Calculated properties

| compound | space group | case | lab value | method | remark | result |
|---|---|---|---|---|---|---|
| CuBr (copper(I) bromide) | - | atomically thin sheet | - | hybrid DFT (HSE06) | - | electron affinity 3.23 eV |
| monoclinic Li2CoRhO4 | C2/m, monoclinic | -1% isotropic strain within the (100) plane | - | DFT (PBE) | - | volume 8.8 Å³ per atom |
| rhombohedral Ca2Zn3Si | R-3m, rhombohedral | - | - | revPBE | - | density of states within about 0.2 eV of the Fermi level 0.471 states/eV per atom |
| tetragonal TiRuO4 | P-421m, tetragonal | - | - | DFT (LDA) | - | density of states within about 0.4 eV of the Fermi level 0.530 states/eV per atom |
| w-aluminum nitride | - | -0.5% uniaxial deformation along [0001] | unstrained AlN (wurtzite, P63mc): band gap 6.2 eV (298 K) | GW (G₀W₀@LDA) | - | calculated band gap 5.85 eV |
| orthorhombic Ca2InCrO5 | Ima2, orthorhombic | - | - | PBE+U | - | largest spin moment on one atom 2.940 μB |
| InSb3Se2Te4 | Cm | - | - | PET-MAD-S 1.6 (machine-learned potential) | - | volume 31.8 Å³ per atom |
| hexagonal LiBaBi | P-62m, hexagonal | +1% uniaxial deformation along [0001] | - | PBE+D3(BJ) | - | energy relative to the unstrained cell 0.448 meV/atom; uniaxial stress, positive in tension 0.470 GPa |
| monoclinic Gd2ZnIrO6 | P21/c, monoclinic | - | - | PBE+U | - | net moment 1.30 μB per atom |
| tetragonal TiCrCN | P4/mmm, tetragonal | - | - | DFT (PBEsol) | not the ground state | net moment 0.53 μB per atom |
| Mo3CrN4 | P-3m1 | P3m1 order with 12% unlike pairs | - | PET-OMat-S (machine-learned potential) | - | volume 9.7 Å³ per atom |
| hexagonal Lu (lutetium) | P63/mmc, hexagonal | +2% isotropic strain within the (0001) plane | unstrained Lu (P63/mmc): volume 29.69 Å³/atom (diffraction) | PET-OMAD-S (machine-learned potential) | - | volume 27.9 Å³ per atom |
| trigonal HfTi2CN2 | P3m1, trigonal | - | - | PET-OMat-S (machine-learned potential) | - | elastic constant C44 171.3 GPa; Poisson's ratio (Hill average) 0.234; longitudinal speed of sound in a polycrystal 7.561 km/s; transverse speed of sound in a polycrystal 4.457 km/s; elastic Debye temperature 669.8 K |
| zinc-blende SiGe | F-43m | - | - | PET-OMAD-S (machine-learned potential) | - | volume 21.2 Å³ per atom |
| tetragonal IrCoAl2 | P4/mmm, tetragonal | ε = +2.4% along [100], all other strain components zero | - | DFT (PBEsol) | - | net moment 0.06 μB per atom |
| hexagonal YFe5 | P6/mmm, hexagonal | -1% isotropic strain within the (0001) plane | unstrained YFe5 (P6/mmm): volume 13.90 Å³/atom (diffraction) | SevenNet-0 (machine-learned potential) | - | volume 14.2 Å³ per atom |
| orthorhombic PtNi2Al3 | Fmm2, orthorhombic | +1.2% uniaxial deformation along [100] | - | DFT (r2SCAN) | - | volume 13.4 Å³ per atom |
| NbWS3Se | P3m1 | +2% biaxial strain in the (0001) plane | - | PBE+D3(BJ) | - | volume 19.2 Å³ per atom |
| ferroelectric lithium niobate | R3c, rhombohedral | -1% uniaxial deformation along [1-100] | - | r2SCAN+D3(BJ) | doubtful | mean electron mass 1.14 electron masses |
| TaNb2BiO10 | P-4 | - | - | PET-OMat-S+D3(BJ) (machine-learned potential) | - | elastic constant C44 26.07 GPa |
| trigonal Ga2Al2N3Sb | P3m1, trigonal | - | - | DFT (PBEsol) | doubtful: it includes the strain energy of another functional's geometry | energy of formation -0.81 eV per atom |
| TaNbSi2 | R-3m | at 10 GPa | - | DFT (PBEsol) | - | density of states within about 0.2 eV of the Fermi level 0.615 states/eV per atom |
| CuPdNiGa | F-43m | at 10 GPa | - | DFT (LDA) | - | density of states within about 0.2 eV of the Fermi level 0.484 states/eV per atom; mean Fermi velocity 5.956 10⁵ m/s |
| Cu2In | Amm2 | - | Cu2In (η, P63/mmc): formation enthalpy -24 kJ/mol | PBE+D3(BJ) | doubtful: it includes the strain energy of another functional's geometry | energy of formation 0.12 eV per atom |